When CsZn2BO3Cl2 in R32, #155 (-1% isotropic strain within the (0001) plane) is calculated with GW (G0W0 from HSE06), the calculated E$_{g}$ (direct) is 7.493 eV.
We ran DFT-HSE06 on ordered Mg$_{0.5}$Cd$_{0.25}$Zn$_{0.25}$Te in Cm, No. 8 (ε = +1.5% along [010], all other strain components zero) and found that its calculated E$_{g}$ (direct) is 2.265 eV.
When InGaBP3 in P63mc (-3% biaxial strain in the (0001) plane, other dimensions held) is calculated with DFT-HSE06, the calculated E$_{g}$ (direct) is 0.785 eV, the strain energy is 22.98 meV per atom and the mean in-plane stress σ$_{∥}$ (positive = tensile) is -6.890 GPa.
We ran LC-ωPBE on ordered Si$_{0.5}$Sn$_{0.5}$ in Imm2, No. 44 (at 1 gigapascals) and found that its calculated E$_{g}$ (direct) is 4.745 eV.
When zinc-blende MgSe in F-43m (+2.4% biaxial strain in the (001) plane, other dimensions held) is calculated with DFT-HSE06, the calculated E$_{g}$ (direct) is 3.380 eV. In the lab, unstrained MgSe (zinc blende, F-43m) shows a band gap of 4.05 eV (300 K).
We ran r2SCAN+D3(BJ) on WMo2S2Se4 in Cm (+2.4% uniaxial strain along [010]) and found that its calculated E$_{g}$ (direct) is 1.357 eV.
We ran DFT (LDA) on Pb$_{3}$GeO$_{6}$ in R$\bar{3}$, No. 148 and found that its calculated E$_{g}$ (direct) is 1.309 eV.
When strontium peroxide in Immm, No. 71 (under uniaxial strain of +2% in the [100] direction) is calculated with DFT-HSE06, the calculated E$_{g}$ (direct) is 4.455 eV, the strain energy is 1.570 meV per atom and the σ (uniaxial, tension positive) is 1.679 GPa.
When ordered Ga$_{0.5}$Al$_{0.5}$As in P3m1, No. 156 (+1.5% equibiaxial strain in (0001), other strain components zero) is calculated with r2SCAN0, the calculated E$_{g}$ (direct) is 2.236 eV.
We ran OFR2 on Pb$_{3}$S$_{2}$Se in Immm, No. 71 and found that its calculated E$_{g}$ (direct) is 0.415 eV.
We ran DD-r2SCANH+SOC on rubidium silver lead fluoride (RbAgPbF$_{6}$) in P312, No. 149 (cell parameters taken from CsAgPbF$_{6}$) and found that its calculated E$_{g}$ (direct) is 6.554 eV.
We ran revPBE0+SOC on In$_{2}$Al$_{5}$As$_{4}$Bi$_{3}$ in R3m, No. 160 and found that its calculated E$_{g}$ (direct) is 0.448 eV.
We ran DFT-HSE06 on sodium lutetium oxide (NaLuO$_{2}$) in P6$_{3}$/mmc, No. 194 (at 6 gigapascals) and found that its calculated E$_{g}$ (direct) is 5.689 eV.
When silica in Cc, No. 9 (+1.6% equibiaxial strain in (010), other strain components zero) is calculated with DFT-HSE06, the calculated E$_{g}$ (direct) is 7.435 eV. Experimentally, unstrained SiO2 (P42/mnm) has an optical gap of 8.75 eV (single crystal, 290 K, optical absorption threshold).
When Zn$_{3}$AsCl$_{2}$I in Pm, No. 6 is calculated with DFT-PBEsol, the calculated E$_{g}$ (direct) is 1.200 eV.
We ran N12-SX on PbGeO$_{4}$ in Pnc2, No. 30 and found that its calculated E$_{g}$ (direct) is 1.888 eV.
We ran DD-r2SCANH on the Li-Zr-Ru-Bi compound LiZrRuBi in F$\bar{4}$3m, No. 216 (cell parameters taken from LiZrRuSb) and found that its calculated E$_{g}$ (direct) is 2.017 eV.
We ran DFT-HSE06 on palmierite-type strontium orthovanadate (-1.5% equibiaxial strain in (10$\bar{1}$0)) and found that its calculated E$_{g}$ (direct) is 5.495 eV. In experiments on unstrained Sr3V2O8 (R-3m), the band gap is 3.45 eV (powder, 295 K, UV-visible diffuse reflectance).
When delafossite silver aluminate in R$\bar{3}$m, No. 166 (+1% equibiaxial strain in (0001), other strain components zero) is calculated with LAK, the calculated E$_{g}$ (direct) is 3.413 eV.
When sodium lutetium iodide (Na$_{3}$LuI$_{6}$) in R3, No. 146 is calculated with DFT-HSE06, the calculated E$_{g}$ (direct) is 4.765 eV.
When GaSeH in P1, No. 1 is calculated with LDA+SOC, the calculated E$_{g}$ (direct) is 1.323 eV.
We ran DFT-HSE06 on Ge$_{2}$Si in P$\bar{3}$m1, No. 164 (-1.5% equibiaxial strain in (0001)) and found that its calculated E$_{g}$ (direct) is 1.363 eV.
We ran DFT-HSE06 on strontium indium silver selenide (SrInAgSe$_{3}$) in Cmcm, No. 63 and found that its calculated E$_{g}$ (direct) is 0.916 eV and its hole effective mass (harmonic mean over directions) is 0.627 m₀.
We ran RS-DDH on Ba2WO5 in Pnma and found that its calculated E$_{g}$ (direct) is 4.991 eV. As measured, it has a band gap of 3.9 eV (powder, UV-vis diffuse reflectance).